PdGeSe4 (space group P2/m), (100) plane strained biaxially by +2%
functional: r2SCAN+D3(BJ)
unit-cell edge length a: 6.113 Å
b-axis length: 3.699 Å
lattice constant c: 6.384 Å
theoretical density: 6.034 g/cm3
average nearest-neighbor distance ⟨dNN⟩: 2.525 Å
shortest Ge nearest-neighbour distance: 2.534 Å

CClF3 (space group Cmc21), under 1.5 GPa pressure
functional: HSE06+D3
remark: doubtful: two programs disagree under rVV10
unit-cell edge length a: 6.888 Å
b-axis length: 9.294 Å
shortest C nearest-neighbour distance: 1.332 Å
longest C–neighbour distance in the first coordination sphere: 1.333 Å
relative volume variation: -13.42 %

Na3AuTe2 (space group I4132), +2.4% [111] uniaxial strain
functional: HSE06
unit-cell edge length a: 11.45 Å
theoretical density: 4.614 g/cm3
average nearest-neighbor distance ⟨dNN⟩: 2.893 Å
shortest Na nearest-neighbour distance: 3.182 Å
longest Na–neighbour distance in the first coordination sphere: 3.613 Å
average strain perpendicular to the loading direction: -0.658 %

Sn3Si3C4Ge2 (space group Cm), (001) plane strained biaxially by +0.8%
functional: r2SCAN
unit-cell edge length a: 6.238 Å
b-axis length: 10.79 Å
lattice constant c: 6.298 Å
theoretical density: 5.245 g/cm3
average nearest-neighbor distance ⟨dNN⟩: 2.064 Å
shortest C nearest-neighbour distance: 1.836 Å

MgZn6S6Se (space group R3m), under 1 GPa pressure
functional: HSE06
unit-cell edge length a: 3.868 Å
lattice constant c: 66.45 Å
theoretical density: 3.981 g/cm3
average nearest-neighbor distance ⟨dNN⟩: 2.352 Å
shortest Mg nearest-neighbour distance: 2.395 Å
longest Mg–neighbour distance in the first coordination sphere: 2.442 Å

TcCl6 (space group P-31m)
functional: r2SCAN+rVV10
unit-cell edge length a: 5.877 Å
lattice constant c: 5.338 Å
theoretical density: 3.230 g/cm3
average nearest-neighbor distance ⟨dNN⟩: 2.282 Å

TiRh (space group P4/mmm)
functional: r2SCAN
unit-cell edge length a: 2.950 Å
lattice constant c: 3.393 Å
theoretical density: 8.479 g/cm3
average nearest-neighbor distance ⟨dNN⟩: 2.689 Å
shortest Ti nearest-neighbour distance: 2.689 Å
longest Ti–neighbour distance in the first coordination sphere: 2.950 Å
experimental value: a = 2.988, c = 3.35 Å (diffraction); TiRh (phase not stated): density = 8.31 g/cm³

MgCdZn4Se6 (space group P3m1)
functional: HSE06
unit-cell edge length a: 4.103 Å
lattice constant c: 20.22 Å
theoretical density: 4.913 g/cm3
average nearest-neighbor distance ⟨dNN⟩: 2.488 Å
shortest Mg nearest-neighbour distance: 2.536 Å
longest Mg–neighbour distance in the first coordination sphere: 2.576 Å

CrWB8 (space group Pmn21), under 12 GPa pressure
functional: r2SCAN
unit-cell edge length a: 2.878 Å
b-axis length: 11.13 Å
lattice constant c: 4.785 Å
theoretical density: 6.985 g/cm3
average nearest-neighbor distance ⟨dNN⟩: 1.812 Å
shortest B nearest-neighbour distance: 1.699 Å

ZrS2I2 (space group P-1), (001) plane strained biaxially by +1.5%
functional: HSE06+D3
unit-cell edge length a: 7.277 Å
b-axis length: 7.294 Å
lattice constant c: 8.024 Å
theoretical density: 4.185 g/cm3
average nearest-neighbor distance ⟨dNN⟩: 2.518 Å
shortest Zr nearest-neighbour distance: 2.583 Å

Ru5Pt2Si2Ge2 (space group P3m1), at 20 GPa
functional: r2SCAN
unit-cell edge length a: 4.036 Å
lattice constant c: 10.59 Å
theoretical density: 12.20 g/cm3
average nearest-neighbor distance ⟨dNN⟩: 2.446 Å
shortest Pt nearest-neighbour distance: 2.508 Å
longest Pt–neighbour distance in the first coordination sphere: 2.938 Å

SrSbVO5 (space group P-1), (100) plane strained biaxially by -2%
functional: HSE06
unit-cell edge length a: 5.901 Å
b-axis length: 6.948 Å
lattice constant c: 7.170 Å
theoretical density: 4.488 g/cm3
average nearest-neighbor distance ⟨dNN⟩: 1.873 Å
shortest V nearest-neighbour distance: 1.655 Å